Computed values

Calculations on LaAgIn2 (R3m) with WC yield a formation energy of -0.3 eV per atom.
Calculations on In3Ga4SbAs6 (Cm) with r2SCAN yield a formation energy of -0.4 eV per atom.
With PBEsol, we obtain for ScHfRuCu (F-43m) a formation energy of -0.4 eV per atom.
Calculations on ordered Si0.5Ge0.125Sn0.375 (P-43m) with PET-OMat-S (machine-learned potential) yield a formation energy of 0.1 eV per atom.
Calculations on ordered Cd0.5Hg0.25Mg0.25Se (Pmm2) with MS-B86bl yield a formation energy of -0.6 eV per atom.
Calculations on Sc2HfN3 (Immm) with r2SCAN+SOC yield a formation energy of -2.2 eV per atom.
Calculations on AlCdPt2In2 (P-4m2) with PET-OMAD-S (machine-learned potential) yield a formation energy of -0.5 eV per atom.
With rev-vdW-DF2, we obtain for YSI (R-3m) a formation energy of -2.1 eV per atom.
Calculations on Hf2In2N (R-3m) with r2SCAN yield a formation energy of -0.9 eV per atom.
With PBEsol, we obtain for vanadium digermanide (I4/mmm) a formation energy of -0.2 eV per atom.
With WC, we obtain for AlGaSe3 (Cc) a formation energy of -0.7 eV per atom.
Calculations on HfMoC (Fmmm) with optB88-vdW yield a formation energy of -0.1 eV per atom.
With PET-OMat-S (machine-learned potential), we obtain for CoPd3Ni8 (C2/m) a formation energy of 0.0 eV per atom.
Calculations on FrCsPtH2 (Cmcm) with r2SCAN yield a formation energy of -0.4 eV per atom.
With PET-OMAD-S (machine-learned potential), we obtain for ordered Ga0.875Al0.125Sb (R3m) a formation energy of -0.1 eV per atom.
Calculations on KNa2Hg3SbP (R3m) with HSE06 yield a formation energy of -0.1 eV per atom.
With r2SCAN+D3(BJ)-ATM, we obtain for CsCa2TaO5 (Immm) a formation energy of -3.0 eV per atom.
Calculations on Ba2SrRuO6 (I4/m) with HSE06 (remark: not the ground state) yield a formation energy of -2.1 eV per atom.
With r2SCAN-L, we obtain for MgCdZnO3 (P63mc) (remark: doubtful: it includes the strain energy of another functional's geometry) a formation energy of -1.8 eV per atom.
With optB86b-vdW, we obtain for AgCu (P4/nmm) a formation energy of 0.1 eV per atom.
Calculations on Hf2PdSi2 (Immm) with r2SCAN+rVV10 yield a formation energy of -0.9 eV per atom.
With PET-MAD-S 1.6 (machine-learned potential), we obtain for TlAgTe (P-6m2) a formation energy of -0.2 eV per atom. Experimentally, TlAgTe (Pnma) has a formation enthalpy of -63.59 kJ/mol (298 K, EMF).
With r2SCAN, we obtain for HfTi2N (Cmmm) a formation energy of -1.1 eV per atom.
Calculations on ordered Rb0.5Li0.5IO3 (Pm) with r2SCAN+rVV10 yield a formation energy of -1.1 eV per atom.
With r2SCAN+rVV10, we obtain for ordered SnCdSe0.5Te1.5 (Pm) a formation energy of -0.4 eV per atom.
With r2SCAN, we obtain for Na3Au2Br (P4/mmm) a formation energy of -0.7 eV per atom.
With MACE-MPA-0 (machine-learned potential), we obtain for Zr3Ti2NbN6 (P3m1) a formation energy of -1.6 eV per atom.
Calculations on Ca2CuNi2 (Immm) with TM (remark: doubtful: it includes the strain energy of another functional's geometry) yield a formation energy of 0.0 eV per atom.
With r2SCAN, we obtain for Cs3AgF4 (Immm) a formation energy of -2.4 eV per atom.
With r2SCAN, we obtain for TaVMn4Ga2 (I4/mmm) (remark: doubtful) a formation energy of -0.2 eV per atom.
With PBEsol, we obtain for Cd7S4TeSe2 (Cm) a formation energy of -0.6 eV per atom.
With vdW-DF3-opt1, we obtain for Cu2AlBSe4 (I-4) a formation energy of -0.4 eV per atom.